{"compound": "In4AlN5", "space_group": "I-4m2", "method": "HSE", "calculated energy band gap [eV]": 1.07}
{"compound": "Ga2In2AsSb3", "space_group": "P3m1", "method": "r2SCAN+D3(BJ)", "calculated energy band gap [eV]": 0.00}
{"compound": "ZnMg4Ca2(0001) slab", "space_group": "R-3m", "system": "7.4 Å slab", "method": "HSEsol", "calculated energy band gap [eV]": 0.00}
{"compound": "Ga2TeSe", "space_group": "P63mc", "system": "sheet, 3 layers", "measured": "GaTe0.5Se0.5 (alloy, monoclinic, C2/m): band gap 1.8 eV (nanostructure, photoluminescence)", "method": "HSE06+D3", "calculated energy band gap [eV]": 1.42}
{"compound": "Nb3TaC2N2(11-20) slab", "space_group": "P-6m2", "system": "4.5 Å slab", "method": "GGA-PBEsol", "calculated energy band gap [eV]": 0.00}
{"compound": "TiZr3N4(100) slab", "space_group": "I4/mmm", "system": "4.5 Å slab", "method": "r2SCAN+SOC", "calculated energy band gap [eV]": 0.00}
{"compound": "PtSrSb(11-20) slab", "space_group": "P-6m2", "system": "4.5 Å slab", "method": "HSE", "calculated energy band gap [eV]": 0.00}
{"compound": "PdCo4Sc5", "space_group": "P4/mmm", "method": "vdW-DF2", "calculated energy band gap [eV]": 0.00}
{"compound": "GaMo2C MAX phase(10-10) slab", "system": "13.1 Å slab", "measured": "bulk GaMo2C (MAX phase, P63/mmc): band gap 0 eV (a metal, no gap)", "method": "HSE", "calculated energy band gap [eV]": 0.00}
{"compound": "Ni3La3Ge2", "system": "thin (001)-oriented layer, film thickness ~8 Å, plane indexed on the ordered lattice, Sc replacing the outermost La atoms", "method": "HSE", "calculated energy band gap [eV]": 0.00}
{"compound": "CaO3", "system": "thin (010)-oriented layer, roughly 9 Å in thickness, outermost O sites occupied by S", "method": "HSE", "calculated energy band gap [eV]": 3.89}
{"compound": "TiCu2", "space_group": "Cmcm", "system": "(100) surface, 3.9 Å film", "method": "r²SCAN", "calculated energy band gap [eV]": 0.00}
{"compound": "Mg3V2O8", "space_group": "R-3m", "system": "(0001) surface, 9.1 Å film", "measured": "bulk Mg3V2O8 (Cmce): optical gap 3.85 eV (fundamental absorption boundary, optical absorption)", "method": "DFT-LDA", "calculated energy band gap [eV]": 1.69}
{"compound": "Nb2O3", "space_group": "R-3", "system": "(0001) surface, 9.6 Å film", "method": "HSE", "calculated energy band gap [eV]": 0.88}
{"compound": "Y4LaSe5(11-20) slab", "space_group": "R-3m", "system": "4.0 Å slab", "method": "r2SCAN+D3(BJ)", "calculated energy band gap [eV]": 0.00}
{"compound": "Ga2IrLa5(010) slab", "space_group": "Pbam", "system": "6.0 Å slab", "method": "HSE", "calculated energy band gap [eV]": 0.00}
{"compound": "Sc3Ir2Cu", "space_group": "Cmmm", "method": "r²SCAN", "calculated energy band gap [eV]": 0.00}
{"compound": "NbMo4Cr", "space_group": "P4/mmm", "system": "(110) surface, 8.8 Å film", "method": "r²SCAN", "calculated energy band gap [eV]": 0.00}
{"compound": "InTi2(11-20) slab", "space_group": "P6_3/mmc", "system": "9.4 Å slab", "method": "HSE", "calculated energy band gap [eV]": 0.00}
{"compound": "Zn5Au(100) slab", "space_group": "P2_1/m", "system": "7.7 Å slab", "method": "HSEsol", "calculated energy band gap [eV]": 0.00}
{"compound": "CoGa2Al6", "space_group": "Immm", "method": "HSE", "calculated energy band gap [eV]": 0.00}
{"compound": "SrAsH(110) slab", "space_group": "P2_1/m", "system": "12.6 Å slab", "method": "HISS", "calculated energy band gap [eV]": 1.78}
{"compound": "Mn6V5Ge(010) slab", "space_group": "Cmmm", "system": "12.0 Å slab", "method": "r²SCAN", "remark": "doubtful", "calculated energy band gap [eV]": 0.00}
{"compound": "Cu2Ni2Ru(11-20) slab", "space_group": "R-3m", "system": "6.4 Å slab", "method": "HSE", "calculated energy band gap [eV]": 0.00}